DFT results

When Cs2Ni4Se3S (Amm2) is calculated with SevenNet-l3i5 (machine-learned potential) (remark: doubtful: it relaxed to a cell whose proportions differ from the given one's by over 8%), the Hill shear modulus is 13.00 GPa, the Hill-averaged Young's modulus is 34.69 GPa, the Poisson's ratio (Voigt–Reuss–Hill average) is 0.334, the longitudinal sound velocity vl (polycrystalline) is 3.097 km/s, the isotropic aggregate VS is 1.545 km/s and the Debye temperature derived from elastic moduli is 180.2 K.

We ran DFT-r2SCAN on ScHf2Ir3 (P4/mmm) and found that its c-axis resistivity–mean free path product is 7.252 10⁻¹⁶ Ω m².

When Sr3SnSe4 (Pm-3m) is calculated with PBE0 (remark: doubtful: it includes the strain energy of another functional's geometry), the energy of mixing ΔE_mix (reference states: SnSe and SrSe, both in space group Fm-3m) is 41.84 meV atom⁻¹.

When N (C2/c) (-1% uniaxial strain along [001]) is calculated with r2SCAN+D3(BJ), the atomic volume is 19.8 Å³ per atom.

When CdLu2SiO6 (R-3) is calculated with DFT-HSE06, the heat of formation is -2.80 eV atom⁻¹.

When Pb3Bi2S6 (R-3m) is calculated with rVV10 (remark: without LO-TO splitting), the highest-frequency Γ mode without LO–TO splitting is 237 cm⁻¹.

When Ga2GeSe (I-42d) is calculated with r2SCAN+D3(BJ), the electron band mass is 0.06 m0.

We ran SOGGA on Pb2Sn2S3Se (Pm) and found that its heat of formation is -0.48 eV atom⁻¹.

Experimentally, GaP0.2As0.8 (alloy, F-43m) has a band gap of 1.67 eV (polycrystal, 1e+17 carriers per cm³, 300 K, direct, electroreflectance). When Ga5PAs4 (I-4) is calculated with HISS, the calculated electronic band gap is 2.15 eV.

We ran SevenNet-l3i5 (machine-learned potential) on LaTi2Ir3 (P4/mmm) and found that its elastic constant C44 is 20.06 GPa, its Poisson's ratio (Voigt–Reuss–Hill average) is 0.423, its longitudinal sound velocity vl (polycrystalline) is 3.971 km/s, its isotropic aggregate VS is 1.448 km/s and its Debye temperature derived from elastic moduli is 188.1 K.

When ScZrIn (I4mm) is calculated with DFT-PBEsol, the heat of formation is -0.32 eV atom⁻¹.

We ran vdW-DF-cx on Hf3Si2 (P4/mbm) and found that its density of electronic states g(E) within roughly 0.2 eV on either side of the Fermi level is 0.714 states/eV per atom.

We ran DFT-PBEsol on SrPd2Ga3 (P6/mmm) and found that its elastic constant C33 is 187.7 GPa, its elastic constant C44 is 42.60 GPa, its direction-averaged Drude plasma frequency is 5.632 eV, its ab-plane unscreened plasma frequency is 5.709 eV, its product of resistivity and electron mean free path, averaged over directions is 10.95 10⁻¹⁶ Ω m² and its resistivity–mean free path product in the basal plane is 10.41 10⁻¹⁶ Ω m².

When Ga2AlN2P (Imm2) is calculated with MACE-MPA-0 (machine-learned potential), the Hill shear modulus is 56.32 GPa, the Hill-averaged Young's modulus is 143.3 GPa, the Poisson's ratio (Voigt–Reuss–Hill average) is 0.272, the Vickers hardness predicted by an empirical model is 8.504 GPa, the longitudinal sound velocity vl (polycrystalline) is 6.363 km/s and the isotropic aggregate VS is 3.560 km/s.

We ran PET-OMAD-S (machine-learned potential) on NbW2Mo (F-43m) and found that its atomic volume is 16.0 Å³ per atom.

We ran DFT-r2SCAN on LuHfTaO6 (P4_2nm) and found that its calculated minimum direct band gap is 4.139 eV.

We ran DFT-PBEsol on FrLaS2 (P6_3/mmc) (on the lattice of FrLuS2) (remark: without LO-TO splitting) and found that its highest-frequency Γ mode without LO–TO splitting is 315 cm⁻¹.

We ran r2SCAN+rVV10 on Ta2VCo2Cu (C2/m) and found that its density of electronic states g(E) within roughly 0.2 eV on either side of the Fermi level is 1.037 states/eV per atom.

We ran DFT-PBEsol on Ti2RuAl (Immm) and found that its density of electronic states g(E) within roughly 0.2 eV on either side of the Fermi level is 0.964 states/eV per atom, its mean Fermi velocity ⟨vF⟩ is 2.739 10⁵ m/s, its Hill shear modulus is 73.80 GPa, its Hill-averaged Young's modulus is 191.6 GPa, its direction-averaged Drude plasma frequency is 4.135 eV and its product of resistivity and electron mean free path, averaged over directions is 10.06 10⁻¹⁶ Ω m².

We ran r2SCAN+rVV10 on LuScO3 (P2_1/m) and found that its calculated electronic band gap is 4.41 eV.

We ran r2SCAN+D3(BJ)-ATM on BeMg3S4 (Cm) and found that its directionally averaged hole effective mass (harmonic mean) is 0.727 m0.

We ran DFT-HSE06 on TlCu2InCl6 (R-3) (at 1 GPa) and found that its calculated minimum direct band gap is 3.078 eV.

When Ti2CO (I4_1/amd) is calculated with SevenNet-0 (machine-learned potential), the Hill shear modulus is 109.3 GPa, the Hill-averaged Young's modulus is 271.8 GPa, the elastic constant C11 is 451.5 GPa, the elastic constant C12 is 134.6 GPa, the elastic constant C13 is 53.63 GPa and the elastic constant C33 is 272.4 GPa.

When Cs3AuBr2 (I4/mmm) is calculated with DFT-r2SCAN, the atomic volume is 48.8 Å³ per atom.

We ran optB88-vdW on YNi4Sn (Cmmm) and found that its density of electronic states g(E) within roughly 0.2 eV on either side of the Fermi level is 0.764 states/eV per atom.

We ran r2SCAN+D3(BJ)-ATM on MgLi2TiSe4 (I-4) and found that its electron band mass is 2.01 m0.

We ran sX-LDA on NaSbTe2 (P4mm) and found that its atomic volume is 29.8 Å³ per atom.

In the lab, RuZr (Pm-3m) shows a volume of 17.16 Å³/atom (diffraction). When RuZr (R-3m) is calculated with PET-OMAD-S (machine-learned potential), the atomic volume is 16.8 Å³ per atom.

When MgCaTe2 (P4/mmm) is calculated with PET-OMat-S (machine-learned potential), the heat of formation is -1.19 eV atom⁻¹.

When BaMgPt2O6 (Amm2) is calculated with DFT (LDA) (remark: doubtful), the directionally averaged hole effective mass (harmonic mean) is 1.966 m0.

We ran DFT-PBEsol on Zn4SnSiO8 (I-4) and found that its heat of formation is -1.73 eV atom⁻¹.

We ran DFT-PBEsol on Hf2CO (P4/mmm) and found that its lowest zone-centre optic mode frequency (negative when imaginary) is 135.1 cm⁻¹.